Computed values

HSE06 hybrid DFT gives an isolated sheet of Mo2Se3Te a computed maximum gap around the Fermi energy of 1.848 eV and a computed HOMO-LUMO energy gap ΔE_HL of 1.848 eV.

AM05 predicts that monoclinic Ga2Sc2GeO8 [C2/m] has a computed maximum gap around the Fermi energy of 3.101 eV and a computed HOMO-LUMO energy gap ΔE_HL of 3.101 eV.

DFT-LDA gives Va_Cu^0 in a sheet of CuSO4 (24-atom cell) a computed maximum gap around the Fermi energy of 4.044 eV and a computed HOMO-LUMO energy gap ΔE_HL of 0.434 eV.

HSE06 hybrid DFT gives rhombohedral Sn3Ca4GeN8 [R-3m] a computed maximum gap around the Fermi energy of 2.551 eV and a computed HOMO-LUMO energy gap ΔE_HL of 2.551 eV.

r²SCAN+D3(BJ)-ATM predicts that Va_Te^0 (site 5 of 5) in monoclinic Sb6STe8 [Cm] (30-atom cell) has a computed maximum gap around the Fermi energy of 0.613 eV and a computed HOMO-LUMO energy gap ΔE_HL of 0.613 eV.

GW (G₀W₀@r²SCAN) predicts that monoclinic VTa2O6 [C2/m] has a computed maximum gap around the Fermi energy of 2.479 eV and a computed HOMO-LUMO energy gap ΔE_HL of 2.479 eV.

HSE06 hybrid DFT predicts that Pb_Li in rhombohedral NbSc2LiO6 [R3] (1 in 4) has a computed maximum gap around the Fermi energy of 2.346 eV, a computed HOMO-LUMO energy gap ΔE_HL of 1.472 eV, a net magnetic moment of the simulation cell (spin only) of 1 μB and a maximum site-projected spin moment of 0.454 μB.

PBE0 gives Se_Br (4-fold site) in orthorhombic CsBr3 [Pnma] (1 in 24) a computed maximum gap around the Fermi energy of 2.611 eV, a computed HOMO-LUMO energy gap ΔE_HL of 2.611 eV, a net magnetic moment of the simulation cell (spin only) of 1 μB and a maximum site-projected spin moment of 0.372 μB.

HSE06 hybrid DFT gives Si_O in hexagonal perovskite NiBaO3 (1 in 18) (remark: doubtful) a computed maximum gap around the Fermi energy of 1.533 eV.

HISS predicts that Sn_Ge (next to 2 C and 2 Si) in orthorhombic Ge2Si7C [Imm2] (25% Sn) has a computed maximum gap around the Fermi energy of 0.495 eV and a computed HOMO-LUMO energy gap ΔE_HL of 0.495 eV.

r2SCAN meta-GGA predicts that an isolated sheet of BiSbTe2Se has a computed maximum gap around the Fermi energy of 0.888 eV and a computed HOMO-LUMO energy gap ΔE_HL of 0.888 eV.

PBE0-1/3 predicts that Zn_Cr in rhombohedral Cr3InMg2S8 [R-3m] (1 in 6) (remark: not the ground state) has a computed maximum gap around the Fermi energy of 2.092 eV, a net magnetic moment of the simulation cell (spin only) of 14 μB and a maximum site-projected spin moment of 3.017 μB.

Experimentally, FeSi (P213) has a band gap of 0.05 eV (B20, at low temperature, approximate). HSE06 hybrid DFT gives epsilon-FeSi a computed maximum gap around the Fermi energy of 1.508 eV and a computed HOMO-LUMO energy gap ΔE_HL of 1.508 eV.

r2SCAN meta-GGA gives Br_F in monoclinic RbCl2F [Cm] (1 in 9) a computed maximum gap around the Fermi energy of 2.784 eV and a computed HOMO-LUMO energy gap ΔE_HL of 2.784 eV.

HSE06 hybrid DFT predicts that Te_S in a sheet of NbS2H (1 in 18) has a computed maximum gap around the Fermi energy of 3.025 eV and a computed HOMO-LUMO energy gap ΔE_HL of 3.025 eV.

Measurements on TiSrO3 (perovskite, I4/mcm) find a band gap of 3.25 eV (single crystal, 8 K, time-gated photoluminescence). rev-vdW-DF2 predicts that Bi_Ti in tetragonal TiSrO3 [I4/mcm] (1 in 8) has a computed maximum gap around the Fermi energy of 1.008 eV and a computed HOMO-LUMO energy gap ΔE_HL of 0.000 eV.